Simulation summary

[GGA-PBE] Ga3AlN4 (Cm), -1% biaxial strain in the (010) plane: energy relative to the unstrained structure = 2.762 meV atom⁻¹, ⟨σ_∥⟩ (tension positive) = -3.754 GPa
[LAK] WO3 (Pm-3m), +3% biaxial strain in the (001) plane: theoretical direct gap E_g,dir = 1.939 eV; vs experiment: unstrained WO3 (P21/c): smallest direct gap 3.5 eV (direct optical gap, photoelectrochemical)
[GGA-PBEsol] BaSb2O6 (P-31m), -1.2% biaxial strain in the (11-20) plane: unit cell dimension a = 5.300 Å, c-axis length = 5.681 Å, ρ = 5.669 g/cc, nearest-neighbor distance averaged over all atoms = 2.077 Å, shortest Ba–neighbor distance in the first coordination shell = 2.666 Å, distance from barium to the furthest atom in its first coordination sphere = 2.669 Å; vs experiment: unstrained BaSb2O6 (PbSb2O6 type, P-31m): a = 5.3, c = 5.75 Å
[GGA-PBEsol] Hf3Zr2CN4 (R3m), +1% biaxial strain in the (10-10) plane: DOS within ~0.2 eV of E_F = 0.308 states/eV per atom, energy relative to the unstrained structure = 3.574 meV atom⁻¹, ⟨σ_∥⟩ (tension positive) = 5.007 GPa
[GFN1-xTB (tight binding)] TiO2 (P3221), -1.5% biaxial strain in the (0001) plane: V/N = 16.8 Å³/atom; vs experiment: unstrained TiO2 (P42/mnm): volume 10.41 Å³/atom (diffraction)
[LDA] ZnSnO2 (P4mm): V/N = 16.0 Å³/atom
[GGA-PBE] Ti3Co2Al2 (C2/m), -1.5% biaxial strain in the (001) plane: DOS within ~0.2 eV of E_F = 0.855 states/eV per atom
[SevenNet-0 (machine-learned potential)] PbB2SiO6 (R-3): ΔH_f = -2.26 eV per atom
[LDA] h-BN (P63/mmc), +2.4% uniaxial strain along [11-20]: V/N = 8.8 Å³/atom; vs experiment: unstrained BN (P63/mmc): volume 9.04 Å³/atom (diffraction)
[rigid-ion Morse (force field)] clinopyroxene MgGeO3 (C2/c), at 4.5 GPa: V/N = 10.9 Å³/atom; vs experiment: MgGeO3 (C2/c) at ambient pressure: volume 10.88 Å³/atom (293 K, diffraction)
[r²SCAN] BaSi6N8 (Imm2), +1.8% shear strain between [001] and [010]: hole effective mass m_h* harmonically averaged over directions = 1.687 m_0, energy relative to the unstrained structure = 1.026 meV atom⁻¹, stress in shear = 1.523 GPa
[MACE-MPA-0 (machine-learned potential)] Pb3Sn2O7 (Cmcm): V/N = 15.1 Å³/atom